tetragonal CeVO₄ (space group #141) was studied in HSEsol, where its spin magnetic moment of Ce equals 0.94 Bohr magnetons.

NaCaB5O6(OH)6·5H2O (space group P-1) was studied in rev-vdW-DF2, where its bulk modulus equals 40 GPa.

FeB-type MnB (space group #62) was studied in BLYP, where its spin magnetic moment of Mn equals 1.88 Bohr magnetons.

Within vdW-DF-cx, PtCu₃ (space group #221) is found to have a formation energy of -0.13 eV per atom. As measured, PtCu3 (Pm-3m) has a formation enthalpy of -43.19 kJ/mol, or -0.1119 eV/atom (powder, direct synthesis calorimetry).

MnAl2O4 spinel (space group Fd-3m) was studied in r²SCANh, where its lattice parameter a equals 8.174 angstrom. Measurements on it find a = 8.21 Å (cubic normal spinel, 300 K, powder X-ray diffraction).

Within HSE06+D3, eitelite Na₂Mg(CO₃)₂ is found to have a polycrystalline shear modulus G of 42.9 GPa, a Young's modulus of a randomly oriented polycrystal of 109 GPa, a Poisson's ratio of a randomly oriented polycrystal of 0.271, a C11 of 194 GPa, a C12 of 51.3 GPa and a C13 of 35.5 GPa.

Within LAK, CoP₂ (space group #14) is found to have a lattice parameter a of 5.583 angstrom, a lattice parameter b of 5.598 angstrom, a unit-cell parameter c of 5.645 angstrom and a lattice angle β of 114.59 °. Measurements on CoP2 (P21/c) find a = 5.55, b = 5.54, c = 5.61 Å (powder, on the paper's own axes).

CsCl-type CsI was studied in r²SCAN0, where its zone-centre transverse optical phonon frequency equals 56.2 cm-1. When it is measured, the zone-centre TO phonon is 61 cm⁻¹.

Within DFT-r2SCAN, monoclinic LaNbO₄ (remark: of the electrons alone, at long wavelengths) is found to have a refractive index of 2.10 and a birefringence Δn of 0.0920. Measurements on it find a refractive index of 2.105 (at 589 nm, middle principal value).

Within r²SCAN0, zinc-blende AgI is found to have a high-frequency dielectric constant ε_∞ of 4.07. Experimentally, it has an electronic permittivity of 4.9 (zincblende).

Within SCAN, Li₂In₂GeSe₆ (space group #9) is found to have a cell volume per atom of 26.3 Å³ per atom. Experiment gives it a volume of 25.68 Å³/atom (296 K, diffraction).

Within PBE0, inverse spinel CoFe₂O₄ (space group #74) is found to have a polycrystalline shear modulus G of 75.4 GPa, a Young's modulus of a randomly oriented polycrystal of 200 GPa and a Poisson's ratio of a randomly oriented polycrystal of 0.330. In experiments on CoFe2O4 (Fd-3m), the Poisson's ratio is 0.307 (polycrystal, 95% dense, ultrasonic longitudinal and transverse speeds).

Within DFT-r2SCAN, ZrSe₃ (space group #11) is found to have a high-frequency dielectric constant ε_∞ of 8.57.

Within r²SCAN+D4, C40 VSi2 (space group P6422) is found to have a lattice parameter a of 4.514 angstrom and a unit-cell parameter c of 6.308 angstrom. Measurements on VSi2 (P6422) find a = 4.571 Å (hexagonal).

Within B3LYP, ZnAs2 (space group P21/c) (on the r2SCAN structure) is found to have a calculated energy gap of 1.27 eV. In the lab, it shows a band gap of 0.9 eV (298 K).

perovskite KCoF₃ (space group #221) (geometry: r2SCAN+U) was studied in DFT-PBEsol (remark: on the structure from r²SCAN+U), where its high-frequency dielectric constant ε_∞ equals 3.30. Measurements on it find an electronic permittivity of 2.18 (infrared reflectivity fit).